ScInN₂ (R3̄m, rhombohedral), +2.4% biaxial strain in the (0001) plane by DD-RSH-CAM -> calculated smallest direct gap 3.016 eV
CdZn4Te4S (I-4) by DSH -> calculated smallest direct gap 2.327 eV
Pb₂SSe (I4̄2d, tetragonal) by optB88-vdW -> calculated smallest direct gap 0.610 eV; vs measured: PbS0.5Se0.5 (alloy, Fm-3m): band gap 0.33 eV (300 K)
Sc₄In₃N₇ (R3m, rhombohedral) by DD-r²SCANH -> calculated smallest direct gap 2.541 eV
CaCdBr₂ (R3̄m, rhombohedral) by MS-PBEl (remark: doubtful: it relaxed to a cell whose proportions differ from the given one's by over 8%) -> calculated smallest direct gap 2.518 eV
YNaO2 (R-3m), on the lattice of YCuO2 by B1WC -> calculated smallest direct gap 3.295 eV
Mg₂SeTe (I4̄2d, tetragonal), +1.5% biaxial strain in the (100) plane, other dimensions held by HSE03 -> calculated smallest direct gap 2.897 eV
Ca3WO6 (P21/c), +2.4% biaxial strain in the (100) plane by HSEsol+SOC -> calculated smallest direct gap 4.843 eV, energy relative to the unstrained cell 11.21 meV/atom, mean in-plane stress, positive in tension 5.823 GPa